Co2Fe6N (I4/mmm) by DFT (PBEsol) (remark: without LO-TO splitting) -> highest zone-center phonon 727 cm⁻¹
PdPtRhCr (P4mm) by HSEsol -> density of states within about 0.4 eV of the Fermi level 0.512 states/eV per atom, largest spin moment on one atom 2.970 μB
3R-GaSe by HSE06 hybrid DFT -> calculated widest gap near the Fermi level 1.849 eV, calculated gap between filled and empty levels 1.849 eV; vs experiment: band gap = 2.0 eV
Mo4SeS2Te5 (Cm) by GW (G0W0 from PBE) -> calculated band gap 0.84 eV
Ga2InBAs4 (010) (Cm), 5.9 Å thick film by HSE03 -> electron affinity 4.83 eV
PtPb2 (I4/mcm) by AM05 -> density of states within about 0.2 eV of the Fermi level 0.513 states/eV per atom
InAlB4N6 (P3m1), Zn substituting for Al, 1 in 4 by r2SCAN meta-GGA -> lattice constant a 2.786 Å, lattice constant c 14.32 Å, mean distance from the doped site to its 4 nearest neighbours 1.894 Å, change in volume per atom -0.325 %
FeZrHf5As2 (Amm2) by r2SCAN meta-GGA -> mean distance from Hf to its 2 nearest neighbours 2.727 Å
SnGe (Cm), P-for-Ge substitution (next to 2 Ge and 2 Sn), substitution level 1/18 by r²SCAN+SOC (remark: doubtful: it includes the strain energy of another functional's geometry) -> substitution energy 0.41 eV
HfRhNiZn (I-4m2) by DFT (PBEsol) -> formation energy -0.59 eV per atom
P2S3 (Pmn21), isolated sheet, 2 layers thick by HSE06+D3 -> cleavage energy 0.15 J/m²
Ag2BaO2 (I41/amd) by DFT (PBEsol) -> volume 18.1 Å³ per atom
InPd3Mg4 (P4/mmm), Tl-for-In substitution, 25% Tl-doped by r²SCAN+SOC -> density of states within about 0.4 eV of the Fermi level 0.322 states/eV per atom
ZnAu2PtSc4 (11-20) (R-3m), 9.4 Å thick film by HSE06 hybrid DFT (remark: doubtful: it includes the strain energy of another functional's geometry) -> surface energy 1.25 J/m²
NaPoSe2 (101) (I41/amd), 5.3 Å thick film by r²SCAN+D3(BJ)+SOC (remark: doubtful) -> work function 4.61 eV
GaMn4CuSe8 (I-4m2), neutral vacant Mn site, supercell size: 28 atoms by PBEsol+DMFT -> largest lasting moment of a d shell in the paramagnet 3.852 μB, largest instantaneous moment of a d shell 3.985 μB